Q: What does r2SCAN, static, by perturbation theory give for Ca₃B₂O₄F₄ (C2)?
A: The zero-frequency second-order non-linear optical coefficient d of the powder is 0.47 pm/V and the largest static nonlinear optical coefficient d for parallel polarisations is 0.88 pm/V.

Task: estimate the PBE result for C15 ScFe₂.
Answer: net magnetic moment μ 0.90 μ_B/atom
In the lab, ScFe2 (P63/mmc) shows a saturation moment per atom of 0.7733 μB (powder, 4 K, magnetometry).

Task: estimate the r2SCAN result for Cr₃O₈ (Pnnm).
Answer: ΔE_f -1.79 eV per atom

Task: estimate the r2SCAN result for Ti2HgCBi2 (P63/mmc).
Answer: K_0 48 GPa

Q: What does r2SCAN give for RbBaGdH₆ (P2₁)?
A: The maximum atomic magnetic moment μ_max is 6.86 Bohr magnetons, the magnetic polarization J is 0.00 T and the FM stabilisation energy against the most favourable competing order is -3 meV per magnetic atom.

Q: What does PBE give for cubic TiO?
A: The density ρ is 5.41 g/cm^3, the E_coh per atom is 6.48 eV per atom and the density of states at the Fermi level is 0.63 per eV per atom.
Experimentally, it has a density of 4.93 g/cm³ (cubic) and a cohesive energy of 6.42 eV per atom (cubic, atomization enthalpy at 298 K, thermochemical cycle).

Task: estimate the r2SCAN result for Ca2LuRuO6 (Pna21).
Answer: atomic volume 12.5 Å³ per atom

Task: estimate the r2SCAN result for CoPSe (P2₁3).
Answer: ΔE_f -0.44 eV per atom